r2SCAN gives AlMnY (space group P4122) a magnetic moment of 0.00 μB per atom.
r2SCAN gives ZrLiSb (space group P4/nmm) a formation energy of -0.57 eV per atom.
PBE gives BeEuSbH (space group P4/nmm) a formation energy of -0.46 eV per atom.
HSE06 gives ordered Sn0.1Ge0.9 (space group I-4) a calculated band gap of 0.50 eV. Measurements on Sn0.1Ge0.9 (alloy, Fd-3m) find a smallest direct gap of 0.53 eV (film, 59 nm, 82 K, photovoltage spectroscopy).
HSE06 gives Sc2Cu2PbO5 (space group P21/m) a calculated band gap of 2.32 eV.
r2SCAN gives RuVO4 (space group I41md) a density of 5.93 g/cm³, an energy above competing phases of 18 meV/atom, a cohesive energy of 5.62 eV/atom and a states at Fermi level of 0.38 per eV per atom.
r²SCAN+U gives PdNi4O5 (space group I4/m) a magnetic moment of 0.00 μB per atom.
r²SCAN+rVV10 gives NiMn2GeO6 (space group R-3) a volume of 9.7 Å³ per atom.
r2SCAN predicts that Ni2Mg5LiO8 (space group P4/mmm) has a formation energy of -2.35 eV per atom.
r2SCAN gives Bi2Pd (space group Pa-3) a density of 11.21 g/cm³, an energy above competing phases of 28 meV/atom, a cohesive energy of 3.07 eV/atom and a states at Fermi level of 0.37 per eV per atom. Experimentally, Bi2Pd (froodite, C2/m) has a density of 11.5 g/cm³ (synthetic, measured).
r²SCAN+U predicts that Hf4Fe3BaO12 (space group Im-3) has a formation energy of -3.06 eV per atom.
r2SCAN predicts that BeLi2C (space group P4/nmm) has a magnetic moment of 0.00 μB per atom.
r2SCAN predicts that ScLiSi2O6 (space group P21/c) has a calculated band gap of 5.62 eV.
r2SCAN gives BaGaGeH (space group P3m1) a volume of 21.3 Å³ per atom.
r2SCAN gives Sc4RhCd (space group F-43m) (remark: the magnetic order is undecided) a magnetic moment of 0.10 μB per atom.
r2SCAN gives HfCaF6 (space group P-31c) a volume of 16.9 Å³ per atom.
r²SCAN+rVV10 predicts that RuSr2O3Cl (space group P4/nmm) (remark: the magnetic order is undecided) has a magnetic moment of 0.14 μB per atom.
r²SCAN+U+rVV10 gives V2Li7O2Br9 (space group Immm) a formation energy of -1.75 eV per atom.
HSE06+D3 gives AgAu5I6 (space group C2/m) a calculated band gap of 2.08 eV.
HSE06 predicts that SnTlLiO4 (space group Imma) has a calculated band gap of 2.63 eV.
r2SCAN predicts that PbRb2O3 (space group Pnma) has a volume of 20.4 Å³ per atom. Experimentally, it has a volume of 20.16 Å³/atom (diffraction).
r2SCAN predicts that PtPd2GdB (space group P4mm) has a bulk modulus of 163 GPa.
PBE gives Fe2CaGe2 (space group C2/m) a density of 5.85 g/cm³, an energy above competing phases of 17 meV/atom, a cohesive energy of 4.16 eV/atom and a states at Fermi level of 0.70 per eV per atom.
PBE+D3 predicts that RhTe2I (space group Pca21) has a volume of 26.7 Å³ per atom.
r2SCAN gives Al4GaCo2 (space group Amm2) a formation energy of -0.37 eV per atom.
r2SCAN gives Na5LiO6 (space group P-6m2) a formation energy of -1.22 eV per atom.
r2SCAN gives Fe4CaRbP4 (space group P4/mmm) a largest atomic moment of 2.20 μB, a magnetisation of 0.00 T, a size of the spin polarisation at Fermi level of 0.0 % and a lead of parallel spins over the best other order of -104 meV per magnetic atom.
PBE predicts that Cr2GeC MAX phase has a magnetic moment of 0.00 μB per atom.
r2SCAN gives SnTiSb (space group Fddd) a density of 7.28 g/cm³, an energy above competing phases of 88 meV/atom, a cohesive energy of 3.79 eV/atom and a states at Fermi level of 0.53 per eV per atom.
r²SCAN+rVV10 gives PdPt2I6 (space group P-1) a magnetic moment of 0.00 μB per atom.
r2SCAN gives FePd (space group R-3m) a density of 9.79 g/cm³, an energy above competing phases of 94 meV/atom, a cohesive energy of 4.41 eV/atom and a states at Fermi level of 0.88 per eV per atom.
r²SCAN+rVV10 predicts that Na2CuMnCl6 (space group P21/c) has a lead of parallel spins over the best other order of -7 meV per magnetic atom.